Calculated properties

1. orthorhombic BaYb2NiO5 in Immm: DFT (PBEsol) (remark: 4f levels left out) theoretical electronic band gap 0.00 eV
2. cubic TiFeNiZn in F-43m, lattice parameters set to TiFeNiAl values: mBEEF (remark: doubtful) magnetization M 0.02 μB per atom
3. tetragonal LuCoGa5 in P4/mmm: HSE06 hybrid DFT theoretical electronic band gap 0.00 eV [lab value: band gap 0 eV (a metal, no gap)]
4. tetragonal Li10Zn4O9 in P42/nmc, (001) in-plane biaxial strain of +1.5%, no out-of-plane cell relaxation: rigid-ion Morse (force field) strain energy per atom 3.611 meV/atom, half-trace of the in-plane stress tensor (compression negative) 3.861 GPa
5. Ga2Al2N3As in Cm, on the lattice of Ga2Al2N3P: r2SCAN meta-GGA mean nearest-neighbour (NN) spacing 1.975 angstrom, average of the 4 shortest interatomic distances from the As site 2.259 angstrom
6. monoclinic CdZrSi2O7 in C2, uniaxial [100] strain of -3%: MACE-MPA-0 (machine-learned potential) strain energy per atom 5.832 meV/atom, uniaxial tensile stress (negative in compression) -4.848 GPa
7. Ti3VRh4 in I4/mmm: DFT (PBEsol) transverse sound velocity v_t of the polycrystalline aggregate 2.772 km/s, θ_D from the mean sound velocity 383.9 K
8. rhombohedral BiNi2GaO6 in R3, (11-20) in-plane biaxial strain of -3.6%, no out-of-plane cell relaxation: HSE06 hybrid DFT magnetization M 0.20 μB per atom
9. trigonal CsMnFeCl6 in P-31c: r2SCAN meta-GGA (remark: not the ground state) magnetization M 1.11 μB per atom
10. monoclinic Sc6Bi2SbTe3 in C2/m: DFT (PBEsol) theoretical electronic band gap 0.00 eV
11. monoclinic C5H2BrI2N in P21/c: DFT-LDA V/N 16.9 Å³/atom [lab value: volume 18.93 Å³/atom (299 K, diffraction)]
12. tetragonal Ta4TiCrFe2 in P4/mmm: DFT-LDA (remark: doubtful) E_MAE (easy axis > 0) -0.017 meV/atom, magnetocrystalline anisotropy energy per unit volume (positive values favor an easy axis) -0.185 MJ/m³
13. trigonal IrCu2Te6 in P-31m: DFT (PBEsol) V/N 23.2 Å³/atom
14. Ti2S3Te in P3m1, at 6 GPa: HSE06+D3(BJ) V/N 17.7 Å³/atom
15. tetragonal NaLiRaSnSe4 in I-4: HSE06 hybrid DFT heat of formation -1.28 eV/atom
16. monoclinic IrSi in P21/c: HSE06 hybrid DFT V/N 13.6 Å³/atom [lab value: IrSi (Pnma): volume 13.99 Å³/atom (diffraction)]
17. SiCl3 in R-3, at 1 GPa: HSE06+D3 theoretical E_g^dir 6.499 eV, median ħω of optical transitions 11.20 eV
18. rhombohedral HfNb3O8 in R-3m, -1% biaxial strain parallel to (0001): PBEsol+DMFT theoretical electronic band gap 0.00 eV
19. trigonal V4TiSSe9 in P3m1: DFT-LDA N(E) within ~0.4 eV of E_F 0.678 states/eV per atom, spin polarisation in the vicinity of the Fermi level 10.67 %, max. atomic spin moment m_s 0.599 μB
20. In2Al6N4Sb3As in Cm, on the lattice of Ga2Al6N4Sb3As: HSE06 hybrid DFT theoretical electronic band gap 0.00 eV
21. V3Se2Te4 in P-6m2: PBEsol+DMFT largest screened d-shell local moment in the paramagnetic phase 0.791 μB, largest instantaneous d-shell magnetic moment 1.991 μB, QP mass enhancement 1.785
22. tetragonal TiTa4Fe5 in P4/mmm: PET-OMat-S (machine-learned potential) heat of formation -0.21 eV/atom
23. monoclinic SnS in P21/m: r2SCAN meta-GGA theoretical E_g^dir 1.130 eV [lab value: SnS (α, orthorhombic): smallest direct gap 1.3 eV]
24. HgS in P63/mmc: HSE06+D3(BJ) theoretical electronic band gap 0.00 eV [lab value: HgS (α (cinnabar, hexagonal), P3121): band gap 2.0 eV]